Simulation summary

When unstrained RhTi (P4/mmm) is measured, the volume is 14.95 Å³/atom (diffraction).
Task: estimate the r²SCAN result for tetragonal RhTi (-1.5% [001] uniaxial strain).
Answer: volume 14.7 Å³ per atom

Q: What does r²SCAN give for Ti5Ge (P-62m)?
A: The volume is 16.5 Å³ per atom.

Experiment gives C4H21NO6 (P21/m) at ambient pressure a volume of 8.27 Å³/atom (100 K, diffraction).
Q: What does r²SCAN+D3(BJ) give for C<sub>4</sub>H<sub>21</sub>NO<sub>6</sub> (P2<sub>1</sub>/m, No. 11) (under 1 GPa) (remark: doubtful: two programs disagree under rVV10)?
A: The volume is 7.2 Å³ per atom.

Task: estimate the HSE12s result for Ta4SnC2As (P-6m2) (+1.6% biaxial strain in the (0001) plane).
Answer: volume 15.0 Å³ per atom

Q: What does MACE-MPA-0 (machine-learned potential) give for Ga<sub>2</sub>GeRh<sub>2</sub> (P-3m1, No. 164)?
A: The volume is 16.1 Å³ per atom.

Q: What does vdW-DF2 give for Cd6SSeTe4 (#164)?
A: The volume is 29.6 Å³ per atom.

Experiment gives PdS2 (Pbca) a volume of 18.99 Å³/atom (diffraction).
Task: estimate the PET-OMat-S (machine-learned potential) result for PdS<sub>2</sub> (Pnnm, No. 58).
Answer: volume 18.0 Å³ per atom

When ZnS (R3m) is measured, the volume is 19.85 Å³/atom (15-layer polytype, diffraction).
Q: What does Stillinger-Weber (force field) give for 15R-ZnS (R3m)?
A: The volume is 19.7 Å³ per atom.

Q: What does r²SCAN+rVV10 give for CoRuBr6 (C2/m)?
A: The volume is 25.8 Å³ per atom.

Q: What does HSE give for Pd5NiGe4 (Pm) (-1.5% uniaxial strain along [100])?
A: The volume is 15.3 Å³ per atom.

Q: What does PET-OMat-S (machine-learned potential) give for Co<sub>2</sub>Nb<sub>3</sub>Rh (Cm, No. 8) (under 6 GPa)?
A: The volume is 14.5 Å³ per atom.

Q: What does PET-OMat-S (machine-learned potential) give for CGaMnMo (P-3m1, No. 164)?
A: The volume is 12.3 Å³ per atom.

Q: What does HSE give for Sc5Au3 (P4/mmm)?
A: The volume is 21.3 Å³ per atom.

Q: What does MACE-MPA-0 (machine-learned potential) give for MoNbW<sub>5</sub> (Cm, No. 8)?
A: The volume is 16.3 Å³ per atom.

Task: estimate the vdW-DF-cx result for Cl<sub>6</sub>In<sub>2</sub>Zr (P-31m, No. 162) (under 6 GPa).
Answer: volume 24.4 Å³ per atom

Task: estimate the LDA result for Al<sub>2</sub>Ir (Fm-3m, No. 225) (-2% [111] uniaxial strain).
Answer: volume 16.3 Å³ per atom